{"compound": "cubic TaCu3", "space_group": "Pm-3m", "method": "rVV10", "volume per atom [Å³ per atom]": 14.1}
{"compound": "tetragonal ordered In0.5Al0.5P", "space_group": "P-4m2", "method": "evGW0@PBEsol", "computed E_g [eV]": 2.21, "measured": "In0.5Al0.5P (zincblende random alloy, F-43m): smallest direct gap = 2.6 eV (film, low-temperature optical absorption)"}
{"compound": "tetragonal ordered TiPtNiIn0.5Al0.5", "space_group": "P-4m2", "system": "3 GPa", "method": "MACE-MPA-0 (machine-learned potential)", "lowest zone-center optical phonon frequency (negative if imaginary) [cm^-1]": 72.53}
{"compound": "Mg4SiGeO8", "space_group": "I-4", "method": "DFT (PBEsol)", "remark": "doubtful", "orientationally averaged effective hole mass (harmonic average) [m_0]": 3.540}
{"compound": "Mg2HgSSe2", "space_group": "P3m1", "method": "r2SCAN meta-GGA", "volumetric mass density [g/cm³]": 4.655, "mean distance to the closest neighbouring atom [Å]": 2.548, "a-axis length [Å]": 4.195, "length of lattice vector c [Å]": 10.28, "mean bond length between the Mg site and its 4 nearest neighbours [Å]": 2.549}
{"compound": "Ca4Sn3As5", "space_group": "Cm", "method": "DFT (PBEsol)", "mean density of states in a window of roughly ±0.4 eV centred on E_F [states/eV per atom]": 0.361, "ω_max(Γ) of the simulation cell [cm^-1]": 256.8, "CaSn2–CaAs2 mixing energy (Cmcm endmembers as reference) [meV atom⁻¹]": 12.16}
{"compound": "orthorhombic Cs2Y2CaMgSe6", "space_group": "Amm2", "method": "DFT (PBEsol)", "electron band mass [m_0]": 0.81}
{"compound": "tetragonal TiNiCo5", "space_group": "P4/mmm", "system": "keeping the TiNiPt5 lattice", "method": "r2SCAN meta-GGA", "remark": "doubtful", "lowest zone-center optical phonon frequency (negative if imaginary) [cm^-1]": -512.7}